Computed values

In the lab, SnSSe (alloy, P-3m1) shows a band gap of 1.59 eV (nanostructure, diffuse reflectance). At the HSE06 level, 1T-SnSSe shows a calculated widest band gap in the vicinity of the Fermi level of 1.486 eV and a calculated energy gap between occupied and unoccupied states of 1.486 eV.
At the PBE+D3(BJ) level, a sheet of α-SnO (P4/nmm) (1 layer) shows a cleaving energy of 0.55 J/m².
At the PBEsol level, Pt6CoNiSi8 (Cm) shows a density ρ of 11.14 g/cm^3, an average nearest-neighbor distance ⟨dNN⟩ of 2.353 angstrom, an a of 11.75 angstrom, a unit-cell parameter b of 7.070 angstrom, a c-axis length of 5.431 angstrom and a β (conventional cell) of 90.22 deg.
According to rVV10, Ti4PdPt3Sn2Si2 (Cmm2) has a harmonic mean of the directional hole effective masses of 0.804 m_e.